First-principles data

Formula & Symmetry & System & Functional & Mean atomic volume [Å³/atom] & experiment \\
\hline
PbPdCo₂O₄ & #10 & -1.5% axial strain in the [010] direction & PET-OMat-S (machine-learned potential) & 11.6 & - \\
Mn₆AlGaC₂ & #225 & -0.8% axial strain in the [111] direction & DFT-PBE & 11.0 & - \\
HfVO₄ & #109 & - & DFT-PBE & 11.4 & - \\
NaAu₂Cu₂P₄ & #164 & - & PET-OMat-S (machine-learned potential) & 19.5 & - \\
rock-salt YSe & Fm-3m & - & PW91 & 23.9 & volume = 23.76 Å³/atom (diffraction) \\
Co₃Pd₂Ni₃ & #6 & biaxial ε_∥ = +1%, (001) plane & EAM (force field) & 12.3 & - \\
In₄PAs₂Sb & #160 & - & DFT-PBEsol & 29.1 & - \\
Ba₂SrZr₂SnO₉ & #156 & biaxial ε_∥ = -1%, (0001) plane & rigid-ion Morse (force field) & 14.2 & - \\
SnSi₃Ge₄ & #156 & - & DFT-PBEsol & 23.0 & - \\
Sc2Nb2AuCu & Cm & +0.75% biaxial strain in the (001) plane & PET-OMAD-S (machine-learned potential) & 17.9 & - \\
Sn₂Si₃ & #166 & - & DFT (LDA) & 24.4 & - \\
WSiGe & P3212 & +1.5% uniaxial strain along [0001] & DFT-r2SCAN & 14.3 & - \\
WMo & #166 & P = 6 GPa & DFT-PBE & 16.0 & - \\
Zn₂GeGa₅ & #156 & - & DFT-r2SCAN & 19.8 & - \\
pyrargyrite Ag₃SbS₃ & #161 & biaxial ε_∥ = +2.4%, (0001) plane & DFT (LDA) & 20.5 & unstrained Ag3SbS3 (R3c): volume = 21.91 Å³/atom (diffraction) \\
TaMo₃ & #10 & - & AM05 & 15.8 & - \\